DFT results

PET-MAD-S 1.6 (machine-learned potential) predicts that hexagonal Cu6MgZn6 in P6/mmm, #191 has a volume per atom of 13.5 Å³ per atom.

r2SCAN predicts that orthorhombic ordered Mg0.5Cd0.5Zr3 in Cmmm, #65 has a volume per atom of 22.3 Å³ per atom.

PET-OMat-S (machine-learned potential) predicts that tetragonal Ge4VW in P4/mmm, #123 has a volume per atom of 15.2 Å³ per atom.

LDA predicts that orthorhombic F7InLuSc in Immm, #71 has a volume per atom of 14.4 Å³ per atom.

PBEsol predicts that monoclinic Ag2CdGeSe3Te in Cm, #8 has a volume per atom of 27.0 Å³ per atom.

r2SCAN gives tetragonal Al3Co2Ni in P4/mmm, #123 a volume per atom of 11.4 Å³ per atom.

PET-OMat-S (machine-learned potential) predicts that orthorhombic ordered MgGa2Sn0.5Ge0.5N4 in Amm2, #38 has a volume per atom of 12.5 Å³ per atom.

PBEsol predicts that tetragonal Ca2NSbZn in P4/mmm, #123 has a volume per atom of 19.6 Å³ per atom.

r²SCAN+D3(BJ) predicts that HfPtS4 in C2/m has a volume per atom of 21.0 Å³ per atom.

r2SCAN gives trigonal HfTaV in P3m1, #156 (remark: doubtful) a volume per atom of 18.4 Å³ per atom.

MACE-MPA-0 (machine-learned potential) predicts that WTeO6 in R-3 has a volume per atom of 12.6 Å³ per atom.

EAM (force field) predicts that Ta2CoAl3 in P63/mmc (remark: doubtful: it relaxed to a cell whose proportions differ from the given one's by over 8%) has a volume per atom of 16.0 Å³ per atom.

EAM (force field) gives 9R copper a volume per atom of 11.8 Å³ per atom. In the lab, Cu (Fm-3m) shows a volume of 11.60 Å³/atom (diffraction).

PET-OMat-S (machine-learned potential) gives rock-salt gallium nitride a volume per atom of 9.8 Å³ per atom. In experiments on GaN (P63mc), the volume is 11.52 Å³/atom (diffraction).

PET-OMat-S (machine-learned potential) gives orthorhombic Cu2HfRb2Te4 in C222, #21 a volume per atom of 32.7 Å³ per atom.

SevenNet-0 (machine-learned potential) gives hexagonal Ag6LaSr2 in P6/mmm, #191 a volume per atom of 26.4 Å³ per atom.